hybrid DFT (HSE06) predicts that Ta2TiC [Cmmm] has a density of states N(E) averaged over approximately EF ± 0.2 eV of 0.406 states/eV per atom and a mean Fermi speed of 4.771 10⁵ m/s. rev-vdW-DF2 gives TiZrHfSe6 [Cm] (+2% uniaxial strain along [100]) a density of states N(E) averaged over approximately EF ± 0.2 eV of 0.179 states/eV per atom, an E_strain of 2.862 meV per atom and a uniaxial stress (tension positive) of 2.007 GPa. DFT (r2SCAN) gives Nb2CoSi2 [C2/m] a density of states N(E) averaged over approximately EF ± 0.2 eV of 0.497 states/eV per atom. SCAN+rVV10 predicts that AgScInAl [Pmmm] (-0.75% uniaxial strain along [010]) has a density of states N(E) averaged over approximately EF ± 0.2 eV of 0.475 states/eV per atom, a mean Fermi speed of 6.715 10⁵ m/s, an E_strain of 0.503 meV per atom and a uniaxial stress (tension positive) of -0.839 GPa. OFR2 gives WAs2 [C2/m] a density of states N(E) averaged over approximately EF ± 0.2 eV of 0.389 states/eV per atom. DFT (r2SCAN) gives MnCrV6 [Cmmm] a density of states N(E) averaged over approximately EF ± 0.2 eV of 1.088 states/eV per atom. SG4 predicts that Zn2Ag3CuSr4 [Cm] (-1% biaxial strain in the (001) plane) (remark: doubtful) has a density of states N(E) averaged over approximately EF ± 0.2 eV of 0.508 states/eV per atom. optB88-vdW gives InTi4GeN2 [P-6m2] a density of states N(E) averaged over approximately EF ± 0.2 eV of 0.573 states/eV per atom. hybrid DFT (HSE06) gives FePd2Ni [P4/mmm] a density of states N(E) averaged over approximately EF ± 0.2 eV of 0.484 states/eV per atom, a spin polarization near EF of -55.53 % and a maximum site-projected spin moment of 3.698 μ_B. DFT-PBEsol predicts that Ni3CaSi2 [P6/mmm] has a density of states N(E) averaged over approximately EF ± 0.2 eV of 0.624 states/eV per atom. r2SCAN+rVV10 gives Nb2SSeTe2 [P3m1] a density of states N(E) averaged over approximately EF ± 0.2 eV of 1.088 states/eV per atom. DFT-PBEsol gives In7Cd [Fm-3m] (remark: doubtful) a density of states N(E) averaged over approximately EF ± 0.2 eV of 0.362 states/eV per atom. hybrid DFT (HSE06) predicts that Cu3AsTe4 [I-42m] (+4.5% shear strain between [110] and [001]) has a density of states N(E) averaged over approximately EF ± 0.2 eV of 0.141 states/eV per atom. As measured, SnPd2Mn (Fm-3m) has an ordered moment of 4.23 μB (for Mn, magnetic and neutron diffraction study). DFT (r2SCAN) predicts that Heusler SnPd2Mn has a density of states N(E) averaged over approximately EF ± 0.2 eV of 0.379 states/eV per atom, a mean Fermi speed of 8.361 10⁵ m/s, a spin polarization near EF of -9.26 % and a maximum site-projected spin moment of 4.081 μ_B. rSCAN gives CuTi3 [Pm-3m] a density of states N(E) averaged over approximately EF ± 0.2 eV of 1.569 states/eV per atom and a mean Fermi speed of 1.671 10⁵ m/s. DFT (r2SCAN) gives ReRh3As4 [Pm] (-1% biaxial strain in the (001) plane) a density of states N(E) averaged over approximately EF ± 0.2 eV of 0.482 states/eV per atom, an E_strain of 2.551 meV per atom and a mean in-plane stress (negative in compression) of -2.736 GPa.